alpha-iron disilicide, (001) slab, 20.4 Å thick; r²SCAN; work function: 5.59 eV [experiment: FeSi2 (Cmce): work function 4.7 eV (film, ultraviolet photoelectron spectroscopy)]
Hf5In (#123), (110) slab, 6.6 Å thick; HSE06; work function: 4.00 eV
Mg4ZrAg5 (#123), (110) slab, 4.5 Å thick; LDA; work function: 3.92 eV
MgCo4Ge6 (I-42m), (100) surface, 9.1 Å film; r²SCAN; work function: 4.50 eV
PdNi4Cu4 (#139), (100) slab, 7.6 Å thick; r²SCAN; work function: 4.41 eV
NbMoSe3Te (#31), 2D sheet, 3-layer slab; rVV10 (remark: doubtful); work function: 5.57 eV
V2IrC (#194), (11-20) slab, 4.2 Å thick; vdW-DF-C09; work function: 4.15 eV
ditantalum carbide (#162), (10-10) slab, 17.1 Å thick; r2SCAN+SOC; work function: 3.51 eV
Zr2AuAg (#123), (110) slab, 8.6 Å thick; r2SCAN+SOC; work function: 3.69 eV
ThCr2Si2-type HoFe2Si2 (#139), (100) slab, 3.9 Å thick; r²SCAN (remark: doubtful: the cell isn't fully relaxed); work function: 4.03 eV
Pt3AuZn4 (#123), (110) slab, 8.1 Å thick; HISS; work function: 4.77 eV
Y4SnC2Bi (#187), (11-20) slab, 7.2 Å thick; r²SCAN; work function: 2.51 eV
Zr2TiVN4 (#160), (11-20) slab, 7.7 Å thick; HSE03; work function: 2.91 eV
Y2Pd2Cu3 (#12), (110) slab, 7.7 Å thick; LDA; work function: 3.16 eV
PdNiIn2Bi (P3m1), (11-20) surface, 6.7 Å film; HSE06; work function: 4.20 eV
CaFeO3 (Pnma), (100) surface, 10.5 Å film; r²SCAN; work function: 5.84 eV
V4C2PS (#187), (11-20) slab, 6.1 Å thick; PBEsol; work function: 5.02 eV
TiTa2NbC4 (#119), (100) slab, 11.0 Å thick; r2SCAN+SOC; work function: 3.59 eV
V4Ru4Ni5 (#87), (100) slab, 4.6 Å thick; r²SCAN; work function: 4.27 eV
HfPt2Cu (#59), (100) slab, 9.1 Å thick; BEEF-vdW; work function: 4.98 eV
Sr3PdCu, thin (010)-oriented layer, film thickness ~8 Å, plane indexed on the ordered lattice, Ba replacing the outermost Sr atoms; PBEsol; work function: 2.40 eV
ZrTiSe2Te2, 2D sheet; LDA (remark: doubtful); work function: 5.08 eV
Ca3Mg2Al (#123), (110) slab, 8.1 Å thick; PBEsol; work function: 3.20 eV
HfTiMoPd (#99), (110) slab, 4.6 Å thick; HSE06 (remark: doubtful); work function: 4.13 eV
Co5Pd (P-3m1), (10-10) surface, 8.8 Å film; r²SCAN; work function: 4.62 eV
Y2RuF2 (#139), (100) slab, 3.5 Å thick; PBEsol (remark: doubtful); work function: 2.88 eV
Ti4Ru5Ge (#123), (110) slab, 8.6 Å thick; rev-vdW-DF2; work function: 4.70 eV
NbSnS2Se2 (#12), 2D sheet, 2-layer slab; LDA; work function: 5.76 eV
Ir5Al6 (#71), (001) slab, 12.7 Å thick; PBEsol; work function: 4.82 eV
Zr4CN3 (#123), (110) slab, 9.2 Å thick; HSE06; work function: 2.21 eV
Sc6ZnSe5 (C2/m), (010) surface, 11.4 Å film; HISS; work function: 2.74 eV
Ca3Mg4 (#139), (101) slab, 3.7 Å thick; PBEsol; work function: 3.04 eV